Computed values

Within MACE-MPA-0 (machine-learned potential), Mn3Co6Ga2Si (P-3m1) is found to have a C44 of 85.42 GPa. Within PET-OMAD-S (machine-learned potential), TaTiN (P31m) is found to have a C44 of 132.3 GPa, a Voigt-Reuss-Hill Poisson ratio ν_VRH of 0.270, a polycrystalline longitudinal elastic wave velocity vl of 6.009 km s⁻¹, a transverse elastic wave velocity in the polycrystal of 3.374 km s⁻¹ and an elastic-constant Debye temperature TD of 481.7 K. Y3GaN4 (R-3m) was studied in SevenNet-0 (machine-learned potential), where its C44 equals 67.63 GPa, its Voigt-Reuss-Hill Poisson ratio ν_VRH equals 0.371, its polycrystalline longitudinal elastic wave velocity vl equals 5.976 km s⁻¹, its transverse elastic wave velocity in the polycrystal equals 2.703 km s⁻¹ and its elastic-constant Debye temperature TD equals 380.7 K. B1 YS was studied in PBE, where its C44 equals 22.26 GPa, its Voigt-Reuss-Hill Poisson ratio ν_VRH equals 0.303, its polycrystalline longitudinal elastic wave velocity vl equals 5.640 km s⁻¹, its transverse elastic wave velocity in the polycrystal equals 2.999 km s⁻¹ and its elastic-constant Debye temperature TD equals 361.0 K. In experiments on YS (Fm-3m), the C44 is 30 GPa, the Poisson's ratio is 0.284 (single crystal, isotropic average of ultrasonic single-crystal elastic constants), the longitudinal speed of sound is 5.794 km/s (single crystal, isotropic average of ultrasonic single-crystal elastic constants), the transverse speed of sound is 3.18 km/s (from the elastic constants, on a single crystal) and the Debye temperature is 387 K (NaCl structure, from elastic constants, from measured elastic constants).